DFT results

When Co2Si3V (R3m) is calculated with r2SCAN, the density of states within about 0.4 eV of the Fermi energy is 0.454 states/eV per atom.
When B4 magnesium monosulfide is calculated with BLYP+U, the bulk modulus is 52 GPa. Experimentally, MgS (Fm-3m) has a bulk modulus of 78.9 GPa.
When CMoV (P-3m1) (2 + 2 superlattice) is calculated with rev-vdW-DF2, the density of states within about 0.4 eV of the Fermi energy is 0.533 states/eV per atom.
When InMg2Nb2Ti (Amm2) (1 + 1 superlattice) is calculated with PET-OMat-S (machine-learned potential), the frequency of the highest optical mode at Γ in the computed cell is 292.4 cm-1.
We ran HSE06 on Ba8GeP2Pb (P4/mmm) (1 + 1 superlattice) and found that its density of states within about 0.4 eV of the Fermi energy is 0.461 states/eV per atom, its shear modulus (VRH average) is 12.11 GPa, its Young's modulus E in the Hill approximation is 31.39 GPa, its C11 is 41.74 GPa, its C12 is 24.21 GPa and its C13 is 10.65 GPa.
We ran RPA@r2SCAN on MoN2TiV2 (Imm2) and found that its heat of formation is -0.81 eV/atom.
We ran PET-MAD-S 1.6 (machine-learned potential) on MoPt2-type Pt2V and found that its average volume per atom is 14.4 Å³/atom. Experiment gives it a volume of 14.39 Å³/atom (diffraction).
We ran HSE06 on Cs2SnGeCl2Br4 (Cm) (2 + 2 superlattice) (remark: doubtful: the result may owe much to the strain of another method's geometry) and found that its calculated VBM–CBM gap is 1.35 eV.
When Rh3Sb (Pm-3m) is calculated with optB88-vdW (remark: doubtful: it includes the strain energy of another functional's geometry), the heat of formation is -0.12 eV/atom.
When Rb2MnBr2Cl2 (I4/mmm) (1 + 1 superlattice) is calculated with r2SCAN (remark: not the ground state), the C33 is 37.63 GPa, the C44 is 5.42 GPa, the frequency of the highest optical mode at Γ in the computed cell is 221.9 cm-1, the largest local spin magnetic moment μ_spin is 4.586 Bohr magnetons, the mL (most magnetic element) is -0.001 Bohr magnetons and the polycrystalline Poisson's ratio ν (Hill average) is 0.306.
When CaO4Sb2 (C2/m) is calculated with PBEsol, the heat of formation is -1.87 eV/atom.
When a two-dimensional crystal of SSb2Se2 (two layers, parallel, Se over S) is calculated with MGGAC, the ionization potential (IP) is 5.46 eV.
When AgAlCuGaSe2Te2 (C2) (1 + 1 superlattice) is calculated with PET-OMat-S+D3(BJ) (machine-learned potential), the heat of formation is -0.34 eV/atom.
We ran PBEsol on MgS2Se2Sr3 (P4mm) (4 + 4 superlattice) and found that its me* is 0.39 m_0.
We ran HSE06 on CuAu-ordered copper indium disulfide (P-4m2) and found that its orientationally averaged effective hole mass (harmonic average) is 0.372 m_0. Experimentally, CuInS2 (roquesite, I-42d) has a hole mass of 1.3 m_e (Hall effect).
When SrLiP (P-6m2) is calculated with HSE12, the calculated VBM–CBM gap is 1.68 eV.